Calculated properties

Within hybrid DFT (HSE06), NaBeSb (space group P6$_3$/mmc) (biaxially strained by -1.6% in the (0001) plane) is found to have a calculated largest energy gap near the Fermi level of 1.425 eV and a calculated HOMO-LUMO energy gap ΔE$_{HL}$ of 1.425 eV. Within PET-MAD-S 1.6+D3(BJ) (machine-learned potential), a (11-20)-oriented ordered Sc$_{0.25}$In$_{0.25}$Al$_{0.5}$N surface (space group R-3m) (thickness t = 4.6 Å) is found to have a surface formation energy of 3.08 J m⁻². Within PET-MAD-S 1.6 (machine-learned potential), PtIr$_2$Au$_3$ (space group P4mm) is found to have a formation energy from the elements of 0.09 eV atom⁻¹. Within DFT (LDA), MnP-type nickel germanide is found to have an electronic density of states near the Fermi level (within about 0.2 eV) of 0.327 states/eV per atom. Within r²SCAN+D4, a (11-20)-oriented MgS$_2$ surface (space group R-3m) (thickness t = 4.0 Å) is found to have an IP of 5.91 eV. As measured, NiSi2 (Fm-3m) has a = 5.4 Å (C1). Within DFT (PBE), fluorite-type nickel disilicide is found to have an a of 5.444 angstrom. Experimentally, Y2O3 (cubic, Ia-3) has a formation enthalpy of -1905 kJ/mol (thermochemical tables). Y2O3 (space group R-3c) was studied in optB88-vdW (remark: doubtful: it includes the strain energy of another functional's geometry), where its formation energy from the elements equals -4.01 eV atom⁻¹. PbSi5C6 (space group P31m) was studied in SevenNet-l3i5+D3(BJ) (machine-learned potential), where its V/N equals 11.2 A^3/atom. a (100)-oriented TaRuO$_4$ surface (space group Cmmm) (thickness t = 6.4 Å) was studied in SevenNet-0 (machine-learned potential), where its surface formation energy equals 1.18 J m⁻². A neutral vacant Ta site (VTa) (next to 3 Ge and 7 Si) in ordered TaWGe$_{1.5}$Si$_{2.5}$ (space group Pm) (24-atom supercell) was studied in DFT (PBEsol), where its electronic density of states near the Fermi level (within about 0.4 eV) equals 0.315 states/eV per atom. When PbSeO3 (P21/m) is measured, a = 4.544, b = 5.514, c = 6.634 Å (single crystal, single-crystal X-ray diffraction, on the paper's own axes) and the density is 7.07 g/cm³ (molybdomenite, monoclinic, directly measured density). molybdomenite (lead selenite) was studied in DFT (PBE), where its a equals 4.599 angstrom, its lattice parameter b equals 5.673 angstrom, its cell length c equals 6.794 angstrom, its theoretical density equals 6.567 g cm⁻³, its average nearest-neighbor distance equals 1.880 angstrom and its conventional-cell β equals 107.6 deg. Within DFT (PBEsol), a (010)-oriented Y$_2$Sc$_3$N$_5$ surface (space group Immm) (thickness t = 9.3 Å) is found to have a work function of 3.10 eV.